r²SCAN run on Nb3P (space group P42/n), (001) surface, ending in Nb (out of NbP) over P (out of NbP) and 2 Nb finished: workfunction = 4.11 eV
r²SCAN run on LiErGe (space group P-62m), (10-10) surface, ending in Er over Ge finished: workfunction = 2.93 eV
r²SCAN run on Ge1 La1 Rh2 Sn1 (space group P4/nmm), (101) surface plane, terminated by La over RhSn finished: workfunction = 3.32 eV
r²SCAN run on Cu2 Hf1 In2 Pd2 Ti1 (space group P-4m2), (101) surface plane, terminated by half a plane of Cu over HfTi finished: workfunction = 4.00 eV
r²SCAN run on Fe1 Nb4 Si1 (space group P4/mcc), (001) surface plane, terminated by 4 Nb over FeSi finished: workfunction = 4.11 eV
r²SCAN run on perovskite SrIrO3 (space group Pnma), (100) surface, ending in half a plane of Ir2O2 over Sr, 2 O, 2 O, Sr and Ir2O2 finished: workfunction = 3.86 eV [experimental value: SrIrO3 (orthorhombic perovskite, Pnma): work function 5.3 eV (film, XPS secondary electron cut-off)]
r²SCAN run on Au1 Bi2 Ni1 (space group P-3m1), (0001) surface plane, terminated by Au over Bi finished: workfunction = 4.34 eV
r²SCAN run on Hg1 In1 (space group R-3m), (0001) surface plane, terminated by In over Hg finished: workfunction = 4.01 eV